DFT results

V$_{11}$CrB$_{8}$ [P2/m, #10]; PBE; net spin moment 0.00 Bohr magnetons per atom
L10 NiFe [P4/mmm], at 10 GPa; PBE; density of states at the Fermi level 0.577 states/eV per atom; average electron speed at the Fermi level 4.846 10⁵ m/s; spin polarisation near the Fermi level -19.13 %; largest atomic spin magnetic moment 2.462 μB; vs measured: Fe0.5Ni0.5 (alloy, Fm-3m) at ambient pressure: ordered moment = 2.54 μB (single crystal, for Fe, 300 K, disordered, neutron scattering)
SnSi$_{2}$O$_{6}$ [C2/c, #15], under biaxial strain of +1% in the (100) plane; PBEsol; E$_{strain}$ 1.421 meV/atom; mean in-plane stress σ$_{∥}$ (positive = tensile) 2.183 GPa
ZrPt$_{7}$Si$_{5}$Ge$_{3}$ [Pm, #6]; PET-OMat-S (machine-learned potential); ΔH$_{f}$ -0.57 eV per atom
TlSe-type thallium indium sulfide; r2SCAN; cell length a 7.902 angstrom; unit-cell edge length c 6.699 angstrom; density ρ 6.087 g/cm³; avg. NN distance r$_{NN}$ 2.711 angstrom; shortest center-to-vertex distance in the S coordination polyhedron 2.499 angstrom; d$_{max}$ from S to its first coordination shell 2.499 angstrom
Re2S3Se [No. 156], at a pressure of 1.5 GPa; r2SCAN+rVV10; D(E) averaged from about 0.2 eV below to about 0.2 eV above E$_{F}$ 0.866 states/eV per atom
tetragonal lead titanium oxide, under biaxial strain of +1% in the (001) plane; PBEsol; atomic volume 12.5 Å³ per atom; vs measured: unstrained PbTiO3 (P4mm): volume = 12.62 Å³/atom (298 K, diffraction)
ScNiO$_{3}$ [P4mm, #99], pressurized to 6 GPa; SevenNet-l3i5 (machine-learned potential); atomic volume 10.4 Å³ per atom
CsCl-type AgMg; WC; D(E) averaged from about 0.2 eV below to about 0.2 eV above E$_{F}$ 0.277 states/eV per atom; average electron speed at the Fermi level 13.23 10⁵ m/s
Au8TeS3Se4 [P3m1]; PBE+D3(BJ) (remark: doubtful); D(E) averaged from about 0.4 eV below to about 0.4 eV above E$_{F}$ 0.352 states/eV per atom
Ni [Fm-3m], spins alternating (111) planes; PBEsol; net spin moment 0.00 Bohr magnetons per atom; vs measured: Ni (Fm-3m): saturation moment per atom = 0.606 μB (at absolute zero)
Hf$_{2}$ZrTiS$_{8}$ [P2/m, #10]; PBE (remark: doubtful); effective mass of electrons 0.58 m₀